## VPd5 in Cmmm, -1.6% biaxial strain in the (100) plane
PET-OMat-S (machine-learned potential) results
energy relative to the unstrained cell: 5.141 meV/atom
mean in-plane stress, positive in tension: -3.606 GPa

## Y2Ni3TlGe4 in P-4m2
HSE06 results
density of states within about 0.2 eV of the Fermi level: 0.262 states/eV per atom

## wurtzite ZnTe in P63mc, -2% uniaxial strain along [11-20]
AM05 results
volume: 28.0 Å³/atom
lab value: unstrained ZnTe (P63mc): volume 27.59 Å³/atom (diffraction)

## Cs2Li4UO6 in P-3m1
MACE-MPA-0 (machine-learned potential) results
formation energy: -2.25 eV/atom

## Ba2ScTaO6 in P4/mmm
r²SCAN results
remark: doubtful
electron effective mass: 0.47 m_e

## GeSe2 in P63/mmc
MS2 results
remark: doubtful: it includes the strain energy of another functional's geometry
energy relative to the P41212 structure: 307.4 meV/atom

## Mg2MoO5 in Cmcm, at 5 GPa
r²SCAN results
hole mass (harmonic mean over directions): 1.657 m_e

## Lu2SiSe in R-3m
HSE06 results
density of states within about 0.2 eV of the Fermi level: 0.123 states/eV per atom
shear modulus (Hill average): 48.89 GPa
Young's modulus (Hill average): 118.7 GPa
elastic constant C11: 127.2 GPa
elastic constant C12: 36.28 GPa
elastic constant C13: 41.61 GPa

## Y5Cu4Ga in P4/mmm, -1.2% uniaxial strain along [001]
PET-MAD-S 1.6 (machine-learned potential) results
energy relative to the unstrained cell: 0.729 meV/atom
uniaxial stress, positive in tension: -0.945 GPa

## Hf2TaSe6 in C2/m
rev-vdW-DF2 results
formation energy: -1.13 eV/atom

## rhombohedral S in R-3, -2.25% biaxial strain in the (11-20) plane
evGW@r²SCAN results
computed smallest direct gap: 4.599 eV
median energy of the optical transitions: 8.706 eV

## Mn2CuAu3 in Cmmm
PBEsol results
lattice constant a: 4.041 Å
lattice constant b: 12.15 Å
lattice constant c: 3.687 Å
density: 14.02 g/cm³
mean distance to the nearest neighbour: 2.727 Å
shortest distance from Cu to its first shell of neighbours: 2.719 Å

## Pt3Ni3Cd2 in Pmmm
mBEEF results
magnetic moment: 0.33 μB/atom

## Pb2As2S3Po2 in P-3m1
rVV10 results
elastic constant C44: 24.82 GPa
Poisson's ratio (Hill average): 0.283

## Pt2VNiGe2 in P-4m2
r²SCAN results
remark: doubtful
volume: 14.9 Å³/atom

## Si3TeO8 in C2, on the lattice of TeSe3O8
PBEsol results
electron effective mass: 1.67 m_e

## Ti2C in P-3m1, on the lattice of Zr2C
MN15-L results
density of states within about 0.2 eV of the Fermi level: 0.993 states/eV per atom
mean Fermi velocity: 2.133 10⁵ m/s

## TaPt2Ni in I4/mmm, +3% uniaxial strain along [001], other dimensions held
r²SCAN results
density of states within about 0.2 eV of the Fermi level: 0.407 states/eV per atom
mean Fermi velocity: 5.074 10⁵ m/s
uniaxial stress, positive in tension: 11.37 GPa

## alpha-TiCl3, on the lattice of VCl3
r²SCAN+rVV10 results
density of states within about 0.2 eV of the Fermi level: 0.706 states/eV per atom
spin polarisation near the Fermi level: 100 %
largest spin moment on one atom: 0.866 μB

## Cs2MgGe in Cmcm
SOGGA results
bulk modulus: 13 GPa

## SrAg2Te2 in C2/c
PBEsol results
remark: doubtful
hole mass (harmonic mean over directions): 0.382 m_e

## MgHgZnTe3 in Imm2
HLE17 results
hole mass (harmonic mean over directions): 0.312 m_e

## YNi2O6 in P-31m
r²SCAN results
reflectance at 589 nm: 33.87 %
refractive index at 589 nm: 3.414
extinction coefficient at 589 nm: 1.080
refractive index at 193 nm: 1.263
extinction coefficient at 193 nm: 0.880

## Sc3InO6 in R3
evGW0@r²SCAN results
computed band gap: 5.98 eV

## Ru2CoNiAl4 in P4mm
PBEsol results
volume: 12.4 Å³/atom

## C8H10ClN3O in P-1, at 1 GPa
LDA results
computed smallest direct gap: 2.716 eV

## Co2PdPtNi5 in P1
r²SCAN results
computed band gap: 0.00 eV

## Li2BaCrO4 in I-42m
OFR2 results
electron effective mass: 1.60 m_e

## Ru2Co8In5Ga in I4/mmm
r²SCAN results
magnetic moment: 0.80 μB/atom

## Au2Ag3 in R-3m
SOGGA11 results
computed band gap: 0.00 eV

## Kr in Im-3m
HSE06+D3 results
density: 2.465 g/cm³
mean distance to the nearest neighbour: 4.186 Å
lattice constant a: 4.833 Å
mean distance from the Kr site to its 8 nearest neighbours: 4.186 Å
lab value: Kr (solid, Fm-3m): density 3.09 g/cm³ (solid, cryogenic)

## CoRu2Al2 in Imm2
PET-OMat-S (machine-learned potential) results
shear modulus (Hill average): 93.60 GPa
Young's modulus (Hill average): 240.6 GPa
Poisson's ratio (Hill average): 0.285
longitudinal speed of sound in a polycrystal: 6.299 km/s
transverse speed of sound in a polycrystal: 3.452 km/s
elastic Debye temperature: 483.4 K